compound, symmetry, system, method, remark, result, measured
theta-CuGa2, P4/mmm, -, DFT-r2SCAN, without LO-TO splitting, top optical phonon 247 cm-1, -
Ga2SbCl, P-6m2, at a pressure of 1 GPa, DFT (LDA), -, density of states within about 0.2 eV of the Fermi level 0.274 states/eV per atom, -
rhombohedral germanium monotelluride, -, -, DFT-PBEsol, -, volume 26.2 Å³/atom, GeTe (Fm-3m): volume 27.27 Å³/atom (diffraction)
ordered In0.25Ga0.75N, Amm2, -1% (010) biaxial strain, HSE06@PBE, -, computed band gap 1.78 eV, "In0.25Ga0.75N (alloy, wurtzite, P63mc): band gap 2.71 eV (film, spectroscopic ellipsometry)"
ordered Hf0.25Ti0.75, Imm2, +1.2% [100] uniaxial strain, DFT-PBEsol, -, volume 18.1 Å³/atom, -
KLiMn3O6, C2, at a pressure of 8 GPa, DFT-PBEsol, -, volume 10.6 Å³/atom, -
ordered Si0.5Ge0.5, Pmma, at a pressure of 3 GPa, Tersoff (force field), -, lowest optical phonon at the zone centre (negative if imaginary) 180.4 cm⁻¹, -
ordered Cd0.5Zn0.5Te, R3m, -1% [11-20] uniaxial strain, DFT-PBE, -, "hole mass (harmonic mean over directions) 0.154 m_e; energy relative to the unstrained cell 0.539 meV/atom; uniaxial stress, positive in tension -0.462 GPa", -
ordered Ge0.75Sn0.25, P3m1, -, GFN1-xTB (tight binding), -, volume 26.2 Å³/atom, -
ordered Sc0.8Al0.2N, Immm, -, DFT-r2SCAN, -, energy of formation -1.97 eV/atom, -
SrAl2ZrO6, Imm2, -, DFT-r2SCAN, doubtful: it includes the strain energy of another functional's geometry, energy of formation -3.38 eV/atom, -
L10 PdFe, P4/mmm, no spin, DFT-PBEsol, -, lattice constant a 2.600 Å; lattice constant c 3.634 Å; density 10.96 g/cm³; mean distance to the nearest neighbour 2.585 Å, "PdFe (L1_0, P4/mmm): a = 2.73, c = 3.73 Å (small primitive tetragonal cell)"
Ti2NbCo2Al3, Pmm2, -2.4% [100] uniaxial strain, DFT-PBE, -, net moment 0.13 μB/atom, -
LiLaHfTiO6, F-43m, at a pressure of 5 GPa, DFT-PBE, -, lattice constant a 7.911 Å; density 6.282 g/cm³; mean distance to the nearest neighbour 2.112 Å; shortest distance from Ti to its first shell of neighbours 1.928 Å; longest distance from Ti to its first shell of neighbours 1.928 Å; change in volume -2.644 %, -
D022 vanadium trialuminide, I4/mmm, -, DFT-PBEsol, -, energy of formation -0.29 eV/atom, "formation enthalpy -111 kJ/mol (at 298 K, by calorimetry)"
InGaO3, R-3, "under uniaxial strain of -2.4% in the [1-100] direction, other dimensions fixed", PET-OMat-S (machine-learned potential), -, "energy relative to the unstrained cell 6.510 meV/atom; uniaxial stress, positive in tension -7.594 GPa", -
L12 Ag3In, -, +1% (110) biaxial strain, SevenNet-l3i5 (machine-learned potential), without LO-TO splitting, top optical phonon 127 cm-1, -
RbSnBr2I, P4/mmm, -, PET-OMAD-S (machine-learned potential), without LO-TO splitting, top optical phonon 75 cm-1, -
titanium orthosilicate (TiSiO4), F-43m, +0.75% (001) biaxial strain, SevenNet-0+D3(BJ) (machine-learned potential), -, "energy relative to the unstrained cell 0.579 meV/atom; mean in-plane stress, positive in tension 0.596 GPa", -
Fe4Pt3Pd, Cmmm, -, RPBE, -, computed band gap 0.00 eV, -
InGaSeTe, Cm, "-1.5% biaxial strain in the (100) plane, other dimensions held", DFT-PBEsol, -, computed band gap 0.00 eV, -
Sn2PbSi, Pmm2, -, PET-OMat-S (machine-learned potential), -, shear modulus (Hill average) 18.38 GPa; Young's modulus (Hill average) 47.43 GPa, -
RbCuAlN2, P-4m2, "+1.5% biaxial strain in (001), no Poisson relaxation", PET-OMat-S (machine-learned potential), -, "energy relative to the unstrained cell 3.696 meV/atom; mean in-plane stress, positive in tension 2.267 GPa", -
Pb2RuSnO6, P4/mmm, -, DFT-PBE, -, net moment 0.13 μB/atom, -